DFT results

[PBEsol+U] PbVO₂ [R3̄m], uniaxial strain ε = +1% along [11̄00]: D(E) averaged from about 0.2 eV below to about 0.2 eV above E_F = 0.439 states/eV per atom, ⟨v_F⟩ = 3.725 10⁵ m/s, spin polarization near E_F = 82.60 %, largest on-site spin moment = 1.801 μB
[PET-MAD-S 1.6 (machine-learned potential)] KFrBrCl [P2/m]: heat of formation = -2.1 eV per atom
[PET-OMAD-S+D3(BJ) (machine-learned potential)] tetragonal perovskite lead titanate, +3% equibiaxial strain in (100): mean atomic volume = 13 A^3/atom; vs expt.: unstrained PbTiO3 (P4mm): volume 12.63 Å³/atom (diffraction)
[PBEsol0+SOC] NbSc₂LiO₆ [R3], +1.5% equibiaxial strain in (0001): lowest optical phonon frequency at Γ (imaginary shown as negative) = 160.8 1/cm
[GGA-PBEsol] ordered Ta₀.₇₅Nb₀.₂₅W [P4/mmm]: lowest optical phonon frequency at Γ (imaginary shown as negative) = 52.95 1/cm, phonon resistivity ρ_ph perpendicular to c at T = 300 K = 5.341 μΩ-cm, phonon-limited resistivity along the c axis at 300 K = 6.429 μΩ-cm, electron-phonon coupling constant λ = 0.345, electron mean free path at 300 K = 13.49 nm
[r²SCAN] PbAgBaNaSe₄ [I4̄]: hole effective mass (harmonic mean over directions) = 1.313 m₀
[GGA-PBEsol] ZrPbAg₂S₂Se₂ [C2] (remark: without LO-TO splitting): highest phonon wavenumber at q = 0 (without LO–TO splitting) = 347 1/cm
[r2SCAN+D3(BJ)-ATM] Ca2Ga4SO7 [R3m]: static dielectric constant = 21
[mBEEF] PtBaSi₃ [I4mm]: heat of formation = -0.6 eV per atom
[PBEsol+D3] Sr₂AsCl [R3̄m] (remark: without LO-TO splitting): highest phonon wavenumber at q = 0 (without LO–TO splitting) = 164 1/cm
[r²SCAN] Zn4Sn3GeN8 [P1], at 15 GPa: lowest optical phonon frequency at Γ (imaginary shown as negative) = 97.79 1/cm
[HSE] Ba4La2AlInO2 [I4/mmm]: D(E) averaged from about 0.2 eV below to about 0.2 eV above E_F = 0.601 states/eV per atom, modulus of rigidity (Hill average) = 25.19 GPa, isotropic Young's modulus in the Voigt–Reuss–Hill (VRH) scheme = 63.23 GPa, C11 = 63.14 GPa, C12 = 27.70 GPa, C13 = 34.56 GPa